PtAl4Ge (P4/mmm) / HSE12s / volume: 17.8 Å³/atom
zinc-blende cadmium telluride (No. 216), ε_[111] = -0.5%, uniaxial / PET-MAD-S 1.6 (machine-learned potential) / volume: 35.1 Å³/atom [measured: unstrained CdTe (F-43m): volume = 34.01 Å³/atom (diffraction)]
CdNiSe4Sn (No. 82) / WC (remark: not the ground state) / volume: 25.5 Å³/atom
S4TeZr (No. 12) / r2SCAN+D3(BJ) / volume: 23.7 Å³/atom
Hg8S3Se5 (R3m) / hybrid DFT (HSE06) / volume: 28.1 Å³/atom
C40 tantalum digermanide / hybrid DFT (HSE06) / volume: 16.0 Å³/atom [measured: volume = 15.79 Å³/atom (diffraction)]
AlNbTiW (No. 99), at 5 GPa / PET-MAD-S 1.6 (machine-learned potential) / volume: 15.9 Å³/atom
Sn3TeS2Se3 (P3m1) / HSE06+D3(BJ) / volume: 24.5 Å³/atom
3R-molybdenum(IV) sulfide, at 4 GPa / HSE06+D3(BJ) / volume: 15.7 Å³/atom [measured: MoS2 (R3m) at ambient pressure: volume = 17.73 Å³/atom (diffraction)]
Cd2MgS2Se (No. 44) / DFT (r2SCAN) / volume: 25.6 Å³/atom
In2PSb (No. 12) / hybrid DFT (HSE06) / volume: 24.2 Å³/atom
Mg2PbSe3 (C2/m) / DFT (r2SCAN) / volume: 23.4 Å³/atom
KCuTe (P-6m2) / DFT (r2SCAN) / volume: 28.8 Å³/atom [measured: KCuTe (P63/mmc): volume = 28.57 Å³/atom (diffraction)]
SrCa2CuN (P4/mmm) / DFT-PBEsol / volume: 23.5 Å³/atom
CaP2RhRu (No. 119) / r2SCAN-L / volume: 16.0 Å³/atom
Br6PbRbTl (No. 149), biaxially strained by -0.75% in the (11-20) plane / PBEsol+D3 (remark: doubtful: it relaxed to a cell whose proportions differ from the given one's by over 8%) / volume: 35.8 Å³/atom